DFT results

MgCoO3 (P-1)
functional: r2SCAN+U
V/N: 9.4 Å^3/atom

AgTaB2O6 (Pmn21)
functional: DFT (r2SCAN)
E_form: -2.39 eV/atom

Ca2Bi2Se2S3 (R-3m)
functional: DFT (r2SCAN)
E_form: -1.32 eV/atom

Y2O2(CN2) (P-3m1)
functional: r2SCAN+rVV10
magnetic moment per atom: 0.00 Bohr magnetons per atom

KOsO3 (R-3)
functional: r2SCAN+rVV10
highest magnetic moment on any atom: 1.14 μ_B
saturation magnetisation μ_0M_s: 0.00 T
magnetic energy difference ΔE = E_other − EFM (lowest-energy other order): -195.9 meV per magnetic atom

TiVOsSi (F-43m)
functional: DFT-PBE
highest magnetic moment on any atom: 1.82 μ_B
saturation magnetisation μ_0M_s: 0.00 T
magnetic energy difference ΔE = E_other − EFM (lowest-energy other order): -37.4 meV per magnetic atom

YTiCu2In (P42/mnm), no spin
functional: DFT (r2SCAN)
density ρ: 6.95 g/cm^3
E_coh: 4.05 eV/atom
total density of states (TDOS) at EF: 0.45 per eV per atom

MgPdAl (Pnma)
functional: DFT (r2SCAN)
density ρ: 5.23 g/cm^3
energy relative to competing phases: 16 meV per atom
E_coh: 3.78 eV/atom
total density of states (TDOS) at EF: 0.33 per eV per atom

Na2CdSe2 (P-3m1)
functional: r2SCAN+rVV10
magnetic moment per atom: 0.00 Bohr magnetons per atom

Hf2Ga3 (Fdd2)
functional: DFT (r2SCAN)
magnetic moment per atom: 0.00 Bohr magnetons per atom

Ac2NiMnO6 (R-3), transition: Curie
functional: PBE+U linear response, mean field
TC^MFA (linear response): 565 K

CrVAs2O6 (P-31c)
functional: r2SCAN+rVV10
density ρ: 4.45 g/cm^3
energy relative to competing phases: 14 meV per atom
E_coh: 5.15 eV/atom

Ag4GeS4 (P-421c)
functional: DFT-PBE
density ρ: 5.77 g/cm^3
energy relative to competing phases: 45 meV per atom
E_coh: 3.03 eV/atom

Sr4Cu3MnO9 (Pm-3n)
functional: DFT (r2SCAN)
E_form: -2.10 eV/atom

fcc Cu
functional: DFT (r2SCAN)
theoretical band gap Eg: 0.00 eV
measured: band gap = 0 eV (a metal, no gap)

inverse spinel NiCo2O4 (Imma)
functional: hybrid DFT (HSE06)
theoretical minimum direct band gap: 1.64 eV
density ρ: 5.99 g/cm^3
energy relative to competing phases: 50 meV per atom
measured: NiCo2O4 (spinel, Fd-3m): density = 5.99 g/cm³ (powder, theoretical (X-ray) density)

Ti2MnSi2 (P4/mbm)
functional: DFT-PBE
E_form: -0.66 eV/atom

TiFeAs (P4/nmm)
functional: r2SCAN+rVV10
highest magnetic moment on any atom: 2.61 μ_B
saturation magnetisation μ_0M_s: 0.00 T
Fermi-level spin polarization magnitude: 0.0 %
magnetic energy difference ΔE = E_other − EFM (lowest-energy other order): -34 meV per magnetic atom

BaTiO3 (Amm2)
functional: r2SCAN+rVV10
E_form: -3.49 eV/atom
measured: BaTiO3 (P4mm): formation enthalpy = -1660 kJ/mol, or -3.441 eV/atom (298 K, Barin's thermochemical tables)

brucite Mg(OH)2 (P-3m1)
functional: hybrid DFT (HSE06)
theoretical band gap Eg: 6.49 eV

cubic spinel Co2MnO4
functional: DFT (r2SCAN)
density ρ: 5.81 g/cm^3
energy relative to competing phases: 32 meV per atom
E_coh: 5.01 eV/atom

Sr3AsN (Pnma)
functional: HSEsol
magnetic moment per atom: 0.00 Bohr magnetons per atom

TlBa2TaO6 (Fm-3m), compare: mixture
functional: BEEF-vdW against the same mixture
E(compound) − E(competing-phase mixture) in BEEF-vdW: -8 meV per atom

Li2TiO3 (C2/c)
functional: G0W0@r2SCAN
G0W0-corrected r2SCAN minimum direct band gap: 4.57 eV
r2SCAN-based G0W0 direct–fundamental gap difference: 0.04 eV

Mn2NiBe (P4mm)
functional: r2SCAN+rVV10
density ρ: 6.61 g/cm^3
energy relative to competing phases: 52 meV per atom
E_coh: 4.12 eV/atom
total density of states (TDOS) at EF: 0.49 per eV per atom

K4As4O9 (Pm)
functional: DFT (r2SCAN)
theoretical minimum direct band gap: 3.84 eV

Mn2Co4GaP (P4/mmm)
functional: DFT (r2SCAN)
magnetic moment per atom: 1.25 Bohr magnetons per atom

Y2CuO2Se2 (P-4m2)
functional: DFT-PBE
magnetic moment per atom: 0.00 Bohr magnetons per atom

Ni2Mn5O12 (P-1)
functional: DFT-PBE
E_form: -1.46 eV/atom

4H-SrMnO3 (P63/mmc)
functional: r2SCAN+U+rVV10 fit to orders, Monte Carlo
T_N from exchange constants fitted to spin-configuration energies: 159 K
measured: Néel temperature = 270 K (4H, lower transition, three-dimensional order)

MgIn2Br4 (Fd-3m)
functional: DFT-PBE
density ρ: 3.62 g/cm^3
energy relative to competing phases: 50 meV per atom
E_coh: 2.65 eV/atom

Ca3MnSbF5 (P4/nmm)
functional: r2SCAN+U
magnetic moment per atom: 0.00 Bohr magnetons per atom